LDA gives a sheet of YCl a work function of 4.93 eV. r²SCAN predicts that Si2CGe (P3m1) has a density of states within about 0.2 eV of the Fermi level of 0.144 states/eV per atom. GGA-PBE gives Ni3Cu5 (P2/m) ((010) biaxial strain, ε = -0.75%) (remark: doubtful) a density of states within about 0.2 eV of the Fermi level of 0.849 states/eV per atom. GGA-PBE gives an isolated sheet of TaS2 (lattice fixed to that of TaSe2) a work function of 6.04 eV. Measurements on Pt3Sn (Pm-3m) find a volume of 16.00 Å³/atom (diffraction). GGA-PBEsol gives L12 Pt3Sn (Pm-3m) a volume of 16.0 Å³ per atom. HSEsol predicts that LiHTaNbO6 (R3) has a calculated band gap of 4.37 eV. GGA-PBEsol gives minrecordite (CaZnC2O6) a hole mass (harmonic mean over directions) of 2.200 m_e. r²SCAN+rVV10 gives HgZnTe2 (R3m) (remark: doubtful: it includes the strain energy of another functional's geometry) a formation energy of -0.31 eV per atom. GGA-PBEsol gives an isolated sheet of ordered GeS0.5Se0.5 (+4% in-plane biaxial strain) an electron affinity of 3.66 eV. MACE-MPA-0 (machine-learned potential) predicts that CoAuCu (P3m1) has a formation energy of 0.23 eV per atom. GGA-PBEsol gives WMo2N3 (P-6m2) (uniaxial [0001] strain of -1%) a mean transverse strain of 0.296 %. PET-OMAD-S (machine-learned potential) gives Ti3HfCN3 (R3m) ((0001) biaxial strain, ε = +4.5%) a volume of 10.6 Å³ per atom.